First-principles data

| compound | symmetry | case | method | remark | result | lab value |
|---|---|---|---|---|---|---|
| Li2TlI3 | P-4m2, No. 115 | substitutional cadmium on the thallium site, 1 in 4 | r2SCAN meta-GGA | - | calculated largest gap near EF 1.499 eV; calculated gap between the highest occupied and lowest unoccupied levels 0.435 eV | - |
| CuInHf2O6 | R3, No. 146 | neutral indium vacancy defect, 40-atom cell | HSE06+D3(BJ) | - | calculated largest gap near EF 1.853 eV; calculated gap between the highest occupied and lowest unoccupied levels 0.713 eV; total spin moment ms of the cell 3 μ_B; highest spin magnetic moment among all atomic sites 0.756 μ_B | - |
| kagome-staircase nickel orthovanadate | - | substitutional indium on the nickel site (site 2 of 2), 1 in 6 | r²SCAN+rVV10 | - | calculated largest gap near EF 1.658 eV; calculated gap between the highest occupied and lowest unoccupied levels 0.000 eV | undoped Ni3V2O8 (Kagome staircase, Cmce): band gap 2.29 eV (single crystal, 300 K, optical absorption) |
| Ga4AlP3Sb2 | Cm, No. 8 | neutral phosphorus-on-gallium antisite defect (site 2 of 4), 30-atom cell | r2SCAN meta-GGA | - | calculated largest gap near EF 0.564 eV; calculated gap between the highest occupied and lowest unoccupied levels 0.564 eV | - |
| wurtzite InP | P63mc | - | RS-DDH | - | calculated largest gap near EF 1.329 eV; calculated gap between the highest occupied and lowest unoccupied levels 1.329 eV | InP (P63mc): band gap 1.42 eV (nanostructure, 300 K, photoluminescence) |
| HfZr4Se10 | C2/m, No. 12 | - | HSE06+D3(BJ) | - | calculated largest gap near EF 0.574 eV; calculated gap between the highest occupied and lowest unoccupied levels 0.574 eV | - |
| SiO2 | C2/m | N substituting for O (site 2 of 8), 1 in 24 | r²SCAN+D4 | - | calculated largest gap near EF 3.702 eV; calculated gap between the highest occupied and lowest unoccupied levels 1.538 eV | undoped SiO2 (phase not stated): band gap 9.0 eV (300 K) |
| GaAl5N4P2 | Cm, No. 8 | substitutional sulfur on the phosphorus site (site 2 of 2), 1 in 8 | AK13 | - | calculated largest gap near EF 1.399 eV; calculated gap between the highest occupied and lowest unoccupied levels 0.000 eV | - |
| ScSbO4 | I4_1md, No. 109 | neutral scandium-on-antimony antisite defect, 24-atom cell | DFT (PBEsol) | doubtful: the moment doesn't fit the electron count, so bands are partly filled on this k-mesh | calculated largest gap near EF 1.874 eV; calculated gap between the highest occupied and lowest unoccupied levels 0.000 eV | - |
| K3TaNb2O9 | Pm, No. 6 | neutral oxygen vacancy defect (site 7 of 9), 30-atom cell | HSE06 hybrid DFT | doubtful: the moment doesn't fit the electron count, so bands are partly filled on this k-mesh | calculated largest gap near EF 2.549 eV; calculated gap between the highest occupied and lowest unoccupied levels 0.000 eV; total spin moment ms of the cell 1.5 μ_B; highest spin magnetic moment among all atomic sites 0.311 μ_B | - |
| Sr2ScSbO6 | C2/m, No. 12 | neutral oxygen vacancy defect (4-fold site), 30-atom cell | HSE06 hybrid DFT | - | calculated largest gap near EF 3.732 eV; calculated gap between the highest occupied and lowest unoccupied levels 3.732 eV | - |
| RaHfO3 | Pm-3m, No. 221 | substitutional strontium on the radium site, 1 in 8 | HSE06 hybrid DFT | - | calculated largest gap near EF 5.178 eV; calculated gap between the highest occupied and lowest unoccupied levels 5.178 eV | - |
| Li4HF3 | Pm-3m, No. 221 | - | PBEsol+D3(BJ) | - | calculated largest gap near EF 7.028 eV; calculated gap between the highest occupied and lowest unoccupied levels 7.028 eV | - |
| MgCd2Te3 | P3m1, No. 156 | substitutional bismuth on the tellurium site (site 3 of 6), 1 in 18 | HSE06 hybrid DFT | - | calculated largest gap near EF 1.252 eV; calculated gap between the highest occupied and lowest unoccupied levels 0.000 eV | - |
| In2Ge2O7 | Fd-3m | - | r²SCAN+rVV10 | - | calculated largest gap near EF 2.107 eV; calculated gap between the highest occupied and lowest unoccupied levels 2.107 eV | In2Ge2O7 (C2/m): band gap 4.43 eV |
| calcium orthovanadate (Ca3V2O8) | C2/m, No. 12 | substitutional palladium on the calcium site (site 1 of 2), 1 in 12 | r2SCAN meta-GGA | doubtful: the cell's symmetry or starting geometry may have kept it from a lower structure | calculated largest gap near EF 1.472 eV; calculated gap between the highest occupied and lowest unoccupied levels 1.472 eV | undoped Ca3V2O8 (R3c): optical gap 3.55 eV (powder, UV-vis diffuse reflectance onset) |
| Ge2BiSbSe5 | Cm, No. 8 | - | HSE06 hybrid DFT | - | calculated largest gap near EF 0.412 eV; calculated gap between the highest occupied and lowest unoccupied levels 0.412 eV | - |
| Y2C3N6 | P-1, No. 2 | substitutional rhodium on the yttrium site, 1 in 6 | HSE06 hybrid DFT | - | calculated largest gap near EF 1.960 eV; calculated gap between the highest occupied and lowest unoccupied levels 1.960 eV | - |
| Rb2KTeH | P4/mmm, No. 123 | neutral potassium interstitial, 40-atom cell | HSE06 hybrid DFT | - | calculated largest gap near EF 3.174 eV; calculated gap between the highest occupied and lowest unoccupied levels 0.000 eV | - |
| Zn4SSe3 | I-42m | P substituting for Se (site 2 of 2), 1 in 12 | HSE06 hybrid DFT | - | calculated largest gap near EF 2.521 eV; calculated gap between the highest occupied and lowest unoccupied levels 0.000 eV | - |
| KAgCO3 | Ibca | S substituting for O (4-fold site), 1 in 12 | DFT (PBEsol) | - | calculated largest gap near EF 2.339 eV; calculated gap between the highest occupied and lowest unoccupied levels 2.339 eV | - |
| BNbO4 | F-43m, No. 216 | substitutional nitrogen on the oxygen site, 1 in 16 | HSE06 hybrid DFT | - | calculated largest gap near EF 3.449 eV; calculated gap between the highest occupied and lowest unoccupied levels 1.232 eV; total spin moment ms of the cell 1 μ_B; highest spin magnetic moment among all atomic sites 0.580 μ_B | - |
| LaSb5O12 | R-3m, No. 166 | - | v2-sregTM | - | calculated largest gap near EF 3.568 eV; calculated gap between the highest occupied and lowest unoccupied levels 3.568 eV | - |
| Ba2AgO6I | R-3, No. 148 | substitutional selenium on the iodine site, 1 in 4 | HSE06 hybrid DFT | - | calculated largest gap near EF 1.321 eV; calculated gap between the highest occupied and lowest unoccupied levels 0.000 eV; total spin moment ms of the cell 1 μ_B; highest spin magnetic moment among all atomic sites 0.130 μ_B | - |
| HfTiGe2O8 | Pmmm, No. 47 | substitutional sulfur on the oxygen site (next to 1 Ge and 2 Ti), 6.25% S | HSE12+SOC | - | calculated largest gap near EF 2.451 eV; calculated gap between the highest occupied and lowest unoccupied levels 2.451 eV | - |
| SrZnBiSb | C2/m, No. 12 | neutral antimony-on-bismuth antisite defect, 32-atom cell | B1WC | doubtful | calculated largest gap near EF 0.270 eV; calculated gap between the highest occupied and lowest unoccupied levels 0.270 eV | - |
| In8P3As5 | P3m1 | - | HSEsol | - | calculated largest gap near EF 0.560 eV; calculated gap between the highest occupied and lowest unoccupied levels 0.560 eV | - |
| Rb2MgFeH6 | P-3m1 | neutral Fe interstitial, 60-atom cell | SCAN+rVV10 | - | calculated largest gap near EF 0.890 eV; calculated gap between the highest occupied and lowest unoccupied levels 0.215 eV | - |
| SiGe | Pmma | Sb substituting for Si, 1 in 16 | rev-vdW-DF2 | - | calculated largest gap near EF 0.219 eV; calculated gap between the highest occupied and lowest unoccupied levels 0.000 eV | Si0.5Ge0.5 (alloy, amorphous): optical gap 1.43 eV (film, hydrogenated a-Si,Ge:H, about 50 at.% Ge, magnetron sputtered, Tauc plot) |
| Sc2ZnSnN4 | Pm, No. 6 | substitutional cadmium on the zinc site, 1 in 4 | DD-r²SCANH | - | calculated largest gap near EF 2.152 eV; calculated gap between the highest occupied and lowest unoccupied levels 2.152 eV | - |
| Cd6Zn2SSe7 | P3m1, No. 156 | - | HSE06 hybrid DFT | - | calculated largest gap near EF 1.623 eV; calculated gap between the highest occupied and lowest unoccupied levels 1.623 eV | - |
| SnSi7C8 | C2, No. 5 | - | GFN1-xTB (tight binding) | - | calculated largest gap near EF 1.962 eV; calculated gap between the highest occupied and lowest unoccupied levels 1.962 eV | - |